Computed values

In experiments on CO2 (Pa-3), the volume is 14.82 Å³/atom (150 K, diffraction). With DFT (LDA), we obtain for CO2 (P42/mnm) an average volume per atom of 12.3 Å³/atom. With DFT-r2SCAN, we obtain for BaPtGa (P-6m2) a basal-plane resistivity scaling figure of merit (ρ_0λ) of 14.02 10⁻¹⁶ Ω m² and a ρ_0λ along c of 21.09 10⁻¹⁶ Ω m². In experiments on unstrained Ir (Fm-3m), the volume is 14.15 Å³/atom (diffraction). Calculations on hcp iridium (+2.4% equibiaxial strain in (11-20)) with DFT-r2SCAN yield an average volume per atom of 14.7 Å³/atom. Calculations on CdHgZn2Te4 (P3m1, no. 156) with DFT-HSE06 yield an average volume per atom of 32.2 Å³/atom. With PET-OMAD-S (machine-learned potential), we obtain for ZnSnTe2 (R-3m, no. 166) a minimum optical phonon frequency ω_min at the Γ point (imaginary modes negative) of 23.39 cm⁻¹. With DFT-PBEsol, we obtain for Fe2AlGe (Fm-3m, no. 225) a lattice parameter a of 5.659 Å, a density of 7.746 g/cc and an avg. NN distance r_NN of 2.450 Å. With DFT-PBEsol, we obtain for Na2TlNbO4 (I-42m, no. 121) (-1% equibiaxial strain in (001)) (remark: without LO-TO splitting) a top zone-centre optical mode of 796 cm⁻¹. Calculations on In2AlP2As (I-4m2, no. 119) with SG4 yield a formation enthalpy of -0.24 eV atom⁻¹. With DFT-r2SCAN, we obtain for TaNbPt2 (C2/m) (remark: without LO-TO splitting) a top zone-centre optical mode of 223 cm⁻¹. Calculations on CaLaRu2Sn2 (P4mm, no. 99) with DFT-HSE06 yield an average volume per atom of 24.4 Å³/atom. Calculations on Zr4RuCu (Cmmm, no. 65) with DFT-HSE06 yield a DOS near E_F (about ±0.2 eV) of 0.505 states/eV per atom, a polycrystalline shear modulus in the Voigt-Reuss-Hill approximation of 60.35 GPa, an E_VRH of 157.2 GPa, a Poisson's ratio from the Hill-averaged bulk and shear moduli of 0.303, a longitudinal acoustic velocity (polycrystalline average) of 5.276 km/s and an aggregate shear-wave velocity V_S of 2.805 km/s. With DFT-r2SCAN, we obtain for Rb2NaAgTiSe4 (C222, no. 21) (under an applied pressure of 8 GPa) a longest Se bond length in the first coordination shell of 2.608 Å and a volume change of -21.38 %.